First-principles data

Calculations on Li3AgCl4 in I-42m with PBEsol+D3 yield a volume per atom of 20.9 Å³/atom.

Calculations on Hf3Ru2Pt in P4/mmm with SOGGA yield a volume per atom of 16.8 Å³/atom.

With r2SCAN-L, we obtain for TaSn2 in I4/mcm a volume per atom of 22.5 Å³/atom. As measured, TaSn2 (Fddd) has a volume of 22.04 Å³/atom (diffraction).

With MS1, we obtain for MgCd3Te2SSe in Pm a volume per atom of 30.5 Å³/atom.